Computed values

We ran rev-vdW-DF2 on ScGe2SbTe5 (P3m1, trigonal) and found that its formation energy from the elements is -0.42 eV per atom.
When MnPtSb (F-43m) is calculated with LDA, the cell volume per atom is 19.1 Å³ per atom. Experimentally, it has a volume of 19.86 Å³/atom (diffraction).
We ran RPBE on zinc-blende InP (F-43m) and found that its electron effective mass is 0.04 m₀. When it is measured, the electron mass is 0.075 m_e (300 K).
We ran HSE06@PBE on Y2InN3 (P-3m1, trigonal) (uniaxial [0001] strain of +2%, laterally clamped) and found that its calculated minimum direct band gap is 1.899 eV.
When MoReSe4 (P-6m2, hexagonal) is calculated with vdW-DF-cx (remark: doubtful: it includes the strain energy of another functional's geometry), the formation energy from the elements is -0.38 eV per atom.
We ran PBE on Ca3FeN3 (P63/m, hexagonal) and found that its calculated bandgap energy is 0.00 eV.
We ran PBE on Ga4AlAs5 (I-4m2) and found that its harmonic average of the effective mass of holes over crystal directions is 0.077 m₀, its Hill shear modulus is 40.58 GPa, its E_Hill is 99.98 GPa, its Poisson's ratio (Hill) is 0.232 and its empirically estimated Vickers hardness is 6.128 GPa.
When Ge3SiO8 (P2/m, monoclinic) (biaxially strained by +0.8% in the (010) plane) is calculated with rigid-ion Morse (force field), the cell volume per atom is 9.2 Å³ per atom.